Calculated properties

Task: estimate the revPBE+D3(BJ) result for NaAlSSe (R3m, no. 160).
Answer: lowest optical phonon at the zone centre (negative if imaginary) 37.82 cm⁻¹

Task: estimate the PBE result for Ni3PdGe4 (Pm, no. 6) (remark: doubtful: it includes the strain energy of another functional's geometry).
Answer: formation energy -0.32 eV per atom

Q: What does PBE give for diamond-cubic Ge (Fd-3m)?
A: The shear modulus (Hill average) is 44.21 GPa, the Young's modulus (Hill average) is 106.5 GPa, the elastic constant C11 is 104.5 GPa, the elastic constant C12 is 37.85 GPa, the elastic constant C44 is 53.40 GPa and the Poisson's ratio (Hill average) is 0.205.
Measurements on Ge (Fd-3m) find a shear modulus of 54.5 GPa (isotropic aggregate from single-crystal elastic constants), a Young's modulus of 130 GPa, a C11 of 129.8 GPa (diamond structure, elastic wave velocity), a C12 of 47.9 GPa (diamond, single crystal), a C44 of 67 GPa (single crystal, 293 K, ultrasonic) and a Poisson's ratio of 0.278 (close to -s12/s11, cube-axis value).

Q: What does RPBE give for Co2PdNi (P-6m2, no. 187)?
A: The density of states within about 0.2 eV of the Fermi level is 1.056 states/eV per atom, the mean Fermi velocity is 3.060 10⁵ m/s, the spin polarisation near the Fermi level is -70.68 % and the largest spin moment on one atom is 1.919 μB.

Q: What does HSEsol give for ordered WS0.5SeTe0.5 (P3m1, no. 156) (P3m1 site ordering, fraction of unlike pairs = 9%) (remark: doubtful: a label or description may not fit the structure that was computed)?
A: The calculated band gap is 1.04 eV.

Q: What does PBEsol give for cadmium hafnate (Cm, no. 8)?
A: The calculated band gap is 2.08 eV.

Task: estimate the PBEsol result for CuSbS2O8 (Pm, no. 6) (ε_biax = -2.4% in the (001) plane).
Answer: energy relative to the unstrained cell 5.257 meV/atom and mean in-plane stress, positive in tension -2.396 GPa

Q: What does PBEsol give for rutile germanium(IV) oxide (P4_2/mnm, no. 136) (ε_biax = -1% in the (001) plane)?
A: The volume is 9.3 Å³ per atom.
As measured, unstrained GeO2 (P42/mnm) has a volume of 9.26 Å³/atom (diffraction).